hexagonal Rb2HfGe3O9 (P6_3/m) was studied in r²SCAN (remark: without LO-TO splitting), where its highest zone-center phonon equals 958 cm⁻¹.
Within r2SCAN+rVV10, monoclinic AcGaO3 (Cm) (remark: without LO-TO splitting) is found to have a highest zone-center phonon of 662 cm⁻¹.
Within r2SCAN+rVV10, rhombohedral WP2H (R-3m) (remark: without LO-TO splitting) is found to have a highest zone-center phonon of 2388 cm⁻¹.
Within r²SCAN, orthorhombic BaZn2O3 (Cmc2_1) (remark: without LO-TO splitting) is found to have a highest zone-center phonon of 580 cm⁻¹.
Within r²SCAN, rhombohedral NaSnP (R3m) (remark: without LO-TO splitting) is found to have a highest zone-center phonon of 312 cm⁻¹.
rhombohedral KSbTe2 (R-3m) was studied in r2SCAN+rVV10 (remark: without LO-TO splitting), where its highest zone-center phonon equals 159 cm⁻¹.
Na4Al3Si3O12Cl (P-43n) was studied in r²SCAN (remark: without LO-TO splitting), where its highest zone-center phonon equals 1080 cm⁻¹.
trigonal K2PtAs2S6 (P-3) was studied in r²SCAN (remark: without LO-TO splitting), where its highest zone-center phonon equals 395 cm⁻¹.
Within r²SCAN, tetragonal LiGaO2 (I-42d) (remark: without LO-TO splitting) is found to have a highest zone-center phonon of 708 cm⁻¹.
Within r2SCAN+rVV10, tetragonal In2TeSe4 (I4/m) (remark: without LO-TO splitting) is found to have a highest zone-center phonon of 244 cm⁻¹.
Within r2SCAN+rVV10, cotunnite-type CaCl2 (remark: without LO-TO splitting) is found to have a highest zone-center phonon of 257 cm⁻¹.
Within r2SCAN+rVV10, Be2GeF6 (C2) (remark: without LO-TO splitting) is found to have a highest zone-center phonon of 889 cm⁻¹.
monoclinic Ge3TeI2Br2 (C2) was studied in r2SCAN+rVV10 (remark: without LO-TO splitting), where its highest zone-center phonon equals 201 cm⁻¹.
hexagonal K2ReH9 (P-62m) was studied in r²SCAN (remark: without LO-TO splitting), where its highest zone-center phonon equals 2077 cm⁻¹. In experiments on K2ReH9 (P-62m), the highest zone-centre phonon is 1994 cm⁻¹ (powder, Raman spectroscopy).
orthorhombic CaBr2O4 (Fddd) was studied in r²SCAN (remark: without LO-TO splitting), where its highest zone-center phonon equals 718 cm⁻¹.
Within r2SCAN+rVV10, BiCl2F (P21/m) (remark: without LO-TO splitting) is found to have a highest zone-center phonon of 318 cm⁻¹.
Within r²SCAN, trigonal Cs2ZrAsF3 (P3m1) (remark: without LO-TO splitting) is found to have a highest zone-center phonon of 518 cm⁻¹.
Within HSE06, orthorhombic MgHF (Cmmm) (remark: without LO-TO splitting) is found to have a highest zone-center phonon of 1449 cm⁻¹.
triclinic Cs2GaReO6 (P-1) was studied in r²SCAN (remark: without LO-TO splitting), where its highest zone-center phonon equals 1004 cm⁻¹.
Within r2SCAN+rVV10, Si2B2O7 (P1) (remark: without LO-TO splitting) is found to have a highest zone-center phonon of 1399 cm⁻¹.
M'-HoTaO4 was studied in r²SCAN (remark: without LO-TO splitting), where its highest zone-center phonon equals 819 cm⁻¹.
Within r2SCAN+rVV10, tetragonal ZrO(C4O4) (P4/m) (remark: without LO-TO splitting) is found to have a highest zone-center phonon of 1872 cm⁻¹.
monoclinic BiOI (C2/m) was studied in r2SCAN+D4 (remark: without LO-TO splitting), where its highest zone-center phonon equals 529 cm⁻¹.
cubic antiperovskite Mg3SbN was studied in r²SCAN (remark: without LO-TO splitting), where its highest zone-center phonon equals 452 cm⁻¹.